Computed values

With BLYP, we obtain for rock-salt silver monochloride an elastic constant C33 of 39.8 GPa, an elastic constant C44 of 8.4 GPa and an elastic constant C66 of 8.4 GPa. Experiment gives it a C44 of 6.25 GPa (single crystal, 293 K, ultrasonic).
Calculations on hexagonal titanium diboride with revPBE yield an isotropic shear modulus of 248 GPa, an isotropic Young's modulus of 557 GPa, an isotropic Poisson's ratio of 0.121, an elastic constant C11 of 631 GPa, an elastic constant C12 of 66.0 GPa and an elastic constant C13 of 99.9 GPa. When it is measured, the shear modulus is 263 GPa (isotropic average), the Young's modulus is 551 GPa (298 K), the Poisson's ratio is 0.11 (298 K), the C11 is 660 GPa (single crystal, dynamic resonance), the C12 is 56.5 GPa (single crystal, 300 K, rectangular parallelepiped resonance) and the C13 is 101 GPa (hexagonal).